Simulation summary

We ran DFT (PBEsol) on wurtzite ZnTe and found that its V/N is 28 A^3/atom. Experimentally, it has a volume of 27.59 Å³/atom (diffraction). When perovskite KZnF₃ is calculated with DFT (PBEsol), the bulk modulus K is 82 GPa. Experimentally, it has a bulk modulus of 80 GPa (adiabatic).